Calculated properties

We ran HSE06 hybrid DFT on ordered Ga0.5Al0.5N [No. 166] (under 12 GPa pressure) and found that its mean atomic volume is 8 Å3/atom.

As measured, SrO2 (I4/mmm) has a formation enthalpy of -641.42 kJ/mol (298 K). When strontium peroxide [No. 205] is calculated with r2SCAN meta-GGA, the formation enthalpy is -2.0 eV atom⁻¹.

We ran HISS on YAlF6 [Fm-3m] (+3% biaxial strain in the (001) plane) and found that its calculated E_gap is 10.4 eV.

In experiments on unstrained HgSe (F-43m), the volume is 27.98 Å³/atom (diffraction). We ran r2SCAN meta-GGA on zincblende mercuric selenide [No. 216] (-3% equibiaxial strain in (111)) and found that its mean atomic volume is 29 Å3/atom.